First-principles data

WMoGe2Si2 (C2/m), (100) slab, d_slab = 4.0 Å; BLYP; work function 4.07 eV
SiSn (P3m1), substitutional As impurity at the Sn site (site 4 of 6), 1 out of 18; PBEsol; lattice constant a 4.195 Å; lattice constant c 20.90 Å; mean distance from the doped site to its 4 nearest neighbours 2.540 Å; change in volume per atom -0.992 %
ZrTiN2 (R-3m), neutral Ti monovacancy, periodic cell with 28 atoms; PBEsol; density of states within about 0.4 eV of the Fermi level 0.282 states/eV per atom
InAlSb2 (P3m1), neutral In-on-Sb antisite (next to 1 Al and 3 In), periodic cell with 36 atoms; PBEsol (remark: doubtful); net spin moment of the cell 0.216 μB; largest spin moment on one atom 0.024 μB
Sc3Al2InN6 (Cm); PBEsol; volume 10.5 Å³ per atom
ε-TiH2 (I4/mmm), (101) surface, 10.2 Å film; LDA; work function 4.52 eV
GaAl2N3 (P63mc); PBE; lattice constant a 3.157 Å; lattice constant c 15.30 Å
NbTaSi2 (Pmm2); PBEsol; density of states within about 0.4 eV of the Fermi level 0.398 states/eV per atom
ReSnS2Te2 (Imm2); SevenNet-l3i5 (machine-learned potential); shear modulus (Hill average) 7.79 GPa; Young's modulus (Hill average) 20.17 GPa; Poisson's ratio (Hill average) 0.294
MoSeTe (R3m); PBE+D3(BJ); volume 21.8 Å³ per atom
Na3SbS4 (I-43m); PBE; formation energy -0.77 eV per atom
2H-tantalum(IV) sulfide (P63/mmc), substitutional Cl impurity at the S site, 25% Cl doping; r²SCAN+rVV10 (remark: doubtful); density of states within about 0.4 eV of the Fermi level 0.339 states/eV per atom
aluminium tantalate (AlTaO4) (C2/m), substitutional Cl impurity at the O site (site 1 of 4), 1 out of 24; LDA; net spin moment of the cell 1 μB; largest spin moment on one atom 0.351 μB
ZrSnSe4 (P2/m), nanosheet, 1-layer slab; PBE+D3(BJ); cleavage energy 0.39 J/m²
In3GaN4 (P-43m); SevenNet-l3i5+D3(BJ) (machine-learned potential); formation energy -0.14 eV per atom
Zn2SSe (R3m), (11-20) slab, d_slab = 7.8 Å; PBE; ionization energy 5.83 eV
NbW3S4Se4 (Pm), neutral Se-on-W antisite (next to 2 S and 4 Se), 24-atom cell, from the pure elements; SevenNet-0 (machine-learned potential) (remark: doubtful: it includes the strain energy of another functional's geometry); formation energy 4.31 eV
SnSiGe2O8 (Imm2); PBE (remark: doubtful: it includes the strain energy of another functional's geometry); formation energy -1.77 eV per atom
CdZnO2 (R3m), (11-20) slab, d_slab = 6.7 Å; PBEsol; calculated band gap 0.89 eV
InAl4P3As2 (Cm), neutral P vacancy (next to 3 Al and 1 In), 30-atom cell; r2SCAN (remark: doubtful); net spin moment of the cell 0.334 μB; largest spin moment on one atom 0.034 μB
wolframite-type scandium tantalate (P2/c), (010) slab, d_slab = 5.7 Å; PBEsol; electron affinity 3.16 eV
inverse spinel cadmium orthostannate (Imma), substitutional P impurity at the O site (next to 3 Cd and 1 Sn), 1 out of 16; PBE; substitution energy 4.26 eV
CsErS4 (P4/nbm); HSE06+D3(BJ)-ATM (remark: not the ground state); magnetic moment 0.50 μB per atom
Ga2TeSe (P3m1), nanosheet, 2-layer slab; HSE06@PBE; calculated smallest direct gap 1.625 eV; vs observed: GaTe0.5Se0.5 (alloy, monoclinic, C2/m): band gap = 1.8 eV (nanostructure, photoluminescence)
fluorite-type CoSi2 (Fm-3m), neutral Si interstitial, 24-atom cell; PBEsol; density of states within about 0.4 eV of the Fermi level 0.223 states/eV per atom
HgTe (P3221), under +2.25% of biaxial strain in the (0001) plane; PBEsol; lattice constant a 4.613 Å; lattice constant c 9.955 Å
Sn3Ge5 (Pm); LDA; density of states within about 0.4 eV of the Fermi level 0.092 states/eV per atom
ZrNbCN (P4/mmm), neutral O in an interstitial position, 32 atoms per supercell, pure elements as reference; MACE-MPA-0 (machine-learned potential); formation energy 0.61 eV
HfTeSe (P3m1); LDA; density of states within about 0.4 eV of the Fermi level 0.235 states/eV per atom
InCo (Pm-3m), (110) surface, 4.3 Å film; PBEsol; mean distance to the nearest neighbour 2.632 Å; distance between the film's outermost nuclei 2.821 Å; shortest distance between two atoms 2.625 Å
silver gallium telluride (AgGaTe2) (I-42d); PET-OMAD-S+D3(BJ) (machine-learned potential); formation energy -0.12 eV per atom; vs observed: formation enthalpy = -140.2 kJ/mol
anatase hafnium dioxide, (001) slab, d_slab = 10.6 Å; PW91 (remark: doubtful: it includes the strain energy of another functional's geometry); surface energy 1.27 J/m²